Calculated properties

According to DFT (PBEsol), neutral antisite Ta on the Mo sublattice (next to 6 Se) in trigonal ordered TaMoSe₂.₅Te₁.₅ (#156) (36 atoms per supercell) has a D(E) averaged from about 0.4 eV below to about 0.4 eV above E_F of 0.520 states/eV per atom and a largest local spin magnetic moment μ_spin of 0.000 μ_B.
According to r2SCAN meta-GGA, Cd incorporated on the Ga sublattice in orthorhombic ordered Ga₀.₄Al₀.₆N (#44) (substituted fraction x = 1/10) has a calculated largest gap near E_F of 2.937 eV and a calculated occupied-unoccupied gap of 0.125 eV. Experimentally, Ga0.4Al0.6N (alloy, P63mc) has a band gap of 5.0 eV (film, 10 K, band-edge photoluminescence peak).
At the HSE06 hybrid DFT level, monoclinic Mg₆YSc₃Co₄ (#8) shows a D(E) averaged from about 0.4 eV below to about 0.4 eV above E_F of 0.372 states/eV per atom.
At the DFT (PBEsol) level, orthorhombic CuAl₆ (#69) shows a D(E) averaged from about 0.4 eV below to about 0.4 eV above E_F of 0.350 states/eV per atom.